Compound  Symmetry  Theory  V/N [Å^3/atom]  observed
CuAl  P6/mmm  PET-OMat-S (machine-learned potential)  15  CuAl (C2/m): volume 14.03 Å³/atom (diffraction)
InAuI2  C2/m  PBEsol+D3(BJ)  34  -
MgSrAu2Zn2  P-3m1  PBEsol  21  -
Sb3Ga2N4As  R3m  SevenNet-l3i5 (machine-learned potential)  20  -
GaNbO4  P2/c  LDA  10  GaNbO4 (C2): volume 12.59 Å³/atom (diffraction)
Cs2InBiCl6  Fm-3m  SevenNet-0+D3(BJ) (machine-learned potential)  36  -
Ca2PI  R3m  PET-OMAD-S (machine-learned potential)  29  Ca2PI (R-3m): volume 29.75 Å³/atom (diffraction)
diamond cubic tin  -  LDA  34  volume 34.19 Å³/atom (diffraction)